## CuMnTe2 [P-4m2], neutral Cu interstitial, 32-atom cell, from the pure elements
optPBE-vdW results
remark: doubtful: it includes the strain energy of another functional's geometry
formation energy E_f: 0.06 eV

## monoclinic molybdenum indium oxide MoInO4 [P2_1/c], nitrogen-on-oxygen substitution (N_O) (site 1 of 4), site fraction 1/32
PBEsol results
cell spin magnetic moment: 7 μ_B
maximum local spin moment: 0.606 μ_B

## tetragonal La2Sc4Ge3O2 [I4/mmm], carbon-on-oxygen substitution (C_O), site fraction 1/6
BEEF-vdW results
remark: doubtful: it includes the strain energy of another functional's geometry
substitution energy: 5.31 eV

## monoclinic Ag-Cu compound AgCu3 [C2/m]
r2SCAN results
cell parameter a: 8.703 angstrom
b-axis lattice constant: 2.673 angstrom
length of lattice vector c: 4.569 angstrom
interaxial angle β in the conventional cell: 101.4 degrees

## BaAgSi [P213]
LDA results
density of states N(E) averaged over approximately EF ± 0.4 eV: 0.510 states/eV per atom

## tetragonal Cu3SbTe4(100) [I-42m], 6.0 Å thick film
r2SCAN results
workfunction: 5.13 eV

## cubic Sc-Ti-Ir-Ni compound ScTiIrNi(110) [F-43m], 6.6 Å thick film
r2SCAN results
density of states N(E) averaged over approximately EF ± 0.2 eV: 0.800 states/eV per atom

## orthorhombic lithium silicide Li3Si [Immm]
LDA results
density of states N(E) averaged over approximately EF ± 0.4 eV: 0.319 states/eV per atom

## rhombohedral LaYSeS(11-20) [R3m], 8.0 Å thick film
PBEsol results
calculated E_gap: 0.00 eV

## orthorhombic Ti-Ga compound Ti2Ga [Cmcm]
r2SCAN results
ΔEf: -0.40 eV atom⁻¹
experiment: Ti2Ga (P63/mmc): formation enthalpy = -117 kJ/mol (powder, 298 K, direct synthesis calorimetry)

## cubic Sc4Hf4Co3IrCu4 [P-43m]
PET-OMat-S (machine-learned potential) results
B0: 126 GPa

## rhombohedral KBiSSe(11-20) [R3m], 10.4 Å thick film
r2SCAN+rVV10 results
ionization potential: 4.66 eV